Computed values

| crystal | space group | case | experiment | theory | remark | result |
|---|---|---|---|---|---|---|
| CaYRh₄Ge₄ (calcium yttrium rhodium germanide) | P4/mmm | Zr replacing Y (ZrY), 1/4 substitution | - | HSEsol | - | electronic DOS in a window of about ±0.4 eV centered on the Fermi energy 0.285 states/eV per atom |
| (112̄0) YScCS surface | R3m | slab thickness = 8.9 Å | - | LDA+SOC | - | electronic DOS in a window of about ±0.2 eV centered on the Fermi energy 0.192 states/eV per atom |
| HfAuAl intermetallic | P6̄m2 | (112̄0) surface plane, slab thickness = 4.4 Å | - | DFT-r2SCAN | - | average nearest-neighbor distance 2.748 Å; geometric slab thickness excluding atomic radii 2.726 Å; smallest interatomic separation 2.698 Å |
| (100) Ni₂Ge₃O₈ surface | C2/m | slab thickness = 4.7 Å | - | r²SCAN+rVV10 | - | CBM depth below vacuum 3.83 eV |
| SrAu₃Zn₂ intermetallic | P6/mmm | Ga replacing Zn (GaZn), 1/12 substitution | - | WC | doubtful: it includes the strain energy of another functional's geometry | substitutional energy -0.13 eV |
| LaPt₅Sb (lanthanum platinum antimonide) | P1̄ | - | - | DFT-r2SCAN | - | a-axis lattice constant 5.403 Å; b 5.404 Å; lattice parameter c 10.87 Å |
| AgHgPS₄ | Pc | Cl replacing S (ClS) (site 1 of 4), 1/16 substitution | undoped AgHgPS4 (Pc): band gap = 2.63 eV (optical band gap) | DFT-r2SCAN | - | calculated largest eigenvalue gap in the neighborhood of the Fermi level 1.453 eV; calculated energy of the lowest unoccupied state relative to the highest occupied state 0.000 eV |
| KTlCl₂ (potassium thallium chloride) | R3m | (112̄0) surface plane, slab thickness = 4.3 Å | - | DFT-HSE06 | - | E_vac − E_VBM 6.18 eV |
| Zn3Al4Ga | R-3m | - | - | DFT-PBEsol | - | bulk modulus K 76 GPa |
| V5W4Ru | - | (101) film, about 9 Å thick ({510} on the underlying cubic axes), with Ta for the outermost V | - | DFT-HSE06 | - | calculated VBM–CBM gap 0.00 eV |
| FeAlO4 | I41md | (110) surface, 8.7 Å film | - | DFT-r2SCAN | not the ground state; doubtful: it includes the strain energy of another functional's geometry | surface formation energy 1.07 J/m^2 |
| Zn₆S₂SeTe₃ | Cm | - | - | DFT-PBEsol | - | V/N 23.9 Å^3/atom |
| ordered ZrSe₀.₅Te₁.₅ | Pm | nanosheet, 2L | - | HSE06+D3(BJ) | - | calculated VBM–CBM gap 0.00 eV |
| (100) ordered AgGaS₀.₅Se₁.₅ surface | C2 | slab thickness = 16.3 Å | - | HISS | doubtful: it includes the strain energy of another functional's geometry | surface formation energy 0.66 J/m^2 |
| CsCl-type VRu | - | - | - | WC | - | electronic DOS in a window of about ±0.2 eV centered on the Fermi energy 1.664 states/eV per atom; average Fermi velocity 3.012 10⁵ m/s |
| Mg₂AgInSe₄ (magnesium silver indium selenide) | Cm | (010) surface plane, slab thickness = 10.6 Å | - | r²SCAN+rVV10 | - | CBM depth below vacuum 4.24 eV |
| RaCdSbF | P4/nmm | neutral Cd on the Sb site (CdSb), periodic cell with 32 atoms | - | DFT-PBEsol | doubtful: the moment doesn't fit the electron count, so bands are partly filled on this k-mesh | cell spin magnetic moment 0.504 Bohr magnetons; max. atomic spin moment m_s 0.075 Bohr magnetons |
| In₃Se₄ (indium selenide) | R3̄m | Ta replacing In (TaIn) (6-fold site), dopant: Ta, 8.33% | - | rVV10 | - | electronic DOS in a window of about ±0.4 eV centered on the Fermi energy 0.409 states/eV per atom |
| InRhF₆ (indium rhodium fluoride) | C2/m | nanosheet, 3L | - | optB88-vdW | - | calculated VBM–CBM gap 1.57 eV |
| IrRhCo₂ intermetallic | I4̄m2 | neutral vacant Co site (VCo) (site 2 of 2), pure-element reservoirs, 36-atom supercell | - | DFT-PBEsol | - | formation enthalpy 1.72 eV |
| Ag₄Cu intermetallic | C2/c | (001) surface plane, slab thickness = 9.2 Å | - | MS-PBEl | - | WF 4.42 eV |
| Ga₃BN₂P₂ | P3m1 | - | - | DFT-PBEsol | without LO-TO splitting | maximum zone-center phonon frequency (no LO-TO splitting) 865 cm⁻¹ |
| W4Ag | I4/m | - | - | BEEF-vdW | - | electronic DOS in a window of about ±0.4 eV centered on the Fermi energy 0.836 states/eV per atom |
| MgPt5Al2 | I4/mmm | (100) surface, 4.0 Å film | - | DFT-r2SCAN | - | electronic DOS in a window of about ±0.2 eV centered on the Fermi energy 0.406 states/eV per atom |